First-principles data

When Li2NSn3Zr3 (#193) is calculated with r²SCAN, the cell volume per atom is 18.6 A^3/atom.
We ran r²SCAN on TlBO2 (P-1) and found that its cell volume per atom is 16.9 A^3/atom. As measured, TlBO2 (P41) has a volume of 15.91 Å³/atom (diffraction).
We ran r2SCAN+rVV10 on Cd2S2Sb2Se3 (#186) and found that its cell volume per atom is 26.4 A^3/atom.
We ran r²SCAN on CdCu2GeS2Se2 (#5) and found that its cell volume per atom is 21.4 A^3/atom.